r²SCAN+rVV10 predicts that trigonal Ga2B2N3Sb (P3m1, #156) has a formation energy of -0.05 eV per atom. DFT-r2SCAN gives hexagonal Hf-Sn-Bi compound Hf6SnBi2 (P-62m, #189) (+3% strain along [0001], no Poisson relaxation) a mean distance to the nearest neighbour of 2.919 Å, a shortest distance from Bi to its first shell of neighbours of 2.941 Å and a longest distance from Bi to its first shell of neighbours of 3.133 Å. r²SCAN+D3(BJ) gives C28H24N2O4S4 (P-1) (at 2 GPa) a volume of 9.1 Å³ per atom. Experimentally, C28H24N2O4S4 (P-1) at ambient pressure has a volume of 10.78 Å³/atom (296 K, diffraction). PBE0 gives Y2ScAlN4 (Cmmm) a calculated smallest direct gap of 2.116 eV. r²SCANh predicts that orthorhombic Cs3Na6SbAs2O12 (I222, #23) ([010]–[001] shear strain: +4.5%) has a calculated band gap of 4.37 eV. DFT-PBEsol predicts that InAl4NSb4 (I-4) (at 1 GPa) has a calculated band gap of 0.36 eV. DFT-r2SCAN predicts that tetragonal Ni-Ag compound NiAg6 (I4/mmm, #139) (remark: doubtful: the cells may differ in a second way, such as a distortion that only some of them made, so their differences needn't come from the stated change) has a formation energy of 0.10 eV per atom. HSEsol+SOC gives monoclinic SnZn2SeS2 (C2/m, #12) a calculated band gap of 0.79 eV. mBEEF gives tetragonal Co-Al compound Co8Al (I4/mmm, #139) (↑↓↑↓ spin stacking of (001) planes) a magnetic moment of 0.00 μB per atom. DFT (LDA) predicts that orthorhombic rubidium palladium oxide Rb2PdO2 (Immm, #71) has an electron effective mass of 1.85 electron masses. DFT-PBEsol predicts that trigonal Pd5Co2SiGe3 (P3m1, #156) (lattice fixed to that of Ni5Co2SiGe3) has a mean distance to the nearest neighbour of 2.312 Å and a mean distance from the Pd site to its first shell of neighbours of 2.530 Å. DFT-r2SCAN predicts that hexagonal Sc-Ag-Zn compound ScAgZn4 (P63mc, #186) has a lattice constant a of 5.070 Å, a lattice constant c of 8.497 Å, a density of 7.275 g/cm³ and a mean distance to the nearest neighbour of 2.649 Å. DFT-r2SCAN gives rhombohedral Pt-Cu compound Pt5Cu3 (R-3m, #166) a density of 17.16 g/cm³, a mean distance to the nearest neighbour of 2.699 Å, a lattice constant a of 5.449 Å, a lattice constant c of 13.16 Å and a mean distance from the Cu site to its 12 nearest neighbours of 2.712 Å. DFT-r2SCAN gives cubic KYHfTiO6 (F-43m, #216) (under 8 GPa) an electron effective mass of 0.53 electron masses. DFT-PBEsol predicts that tetragonal Ta-Mn-Fe compound Ta3MnFe2 (P4/mmm, #123) has a density of 14.08 g/cm³, a mean distance to the nearest neighbour of 2.624 Å, a lattice constant a of 3.030 Å, a lattice constant c of 9.116 Å and a mean distance from the Ta site to its 8 nearest neighbours of 2.627 Å. DFT-r2SCAN predicts that Cu3Ag3Sn2Sb2 (Pm) has a formation energy of 0.13 eV per atom.